How well do first-principles methods describe Ga2Te5 (I4/m)?

### Lattice constant a
| source | value | notes |
|---|---|---|
| experiment | 7.913 Å | X-ray diffraction |
| DFT-PBE | 8.205 Å | calculated |
| DFT-HSE06 | 8.106 Å | calculated |
| DFT-r2SCAN | 8.147 Å | calculated |
| DFT-PBEsol | 7.871 Å | calculated |

### Density
| source | value | notes |
|---|---|---|
| experiment | 5.85 g/cm³ | tetragonal, single crystal, directly measured density |
| DFT-HSE06 | 5.68 g/cm³ | calculated |
| DFT-r2SCAN | 5.62 g/cm³ | calculated |
| HSE06+D3 | 6.38 g/cm³ | calculated |
| r2SCAN+rVV10 | 5.87 g/cm³ | calculated |
| DFT-PBEsol | 6.119 g/cm³ | calculated |
| r2SCAN+D4 | 5.8 g/cm³ | calculated |
| DFT-PBE | 5.49 g/cm³ | calculated |
| HSEsol | 6.01 g/cm³ | calculated |

### Lattice constant c
| source | value | notes |
|---|---|---|
| experiment | 6.848 Å | X-ray diffraction |
| DFT-HSE06 | 6.918 Å | calculated |
| DFT-r2SCAN | 6.918 Å | calculated |
| DFT-PBEsol | 6.811 Å | calculated |
| DFT-PBE | 6.971 Å | calculated |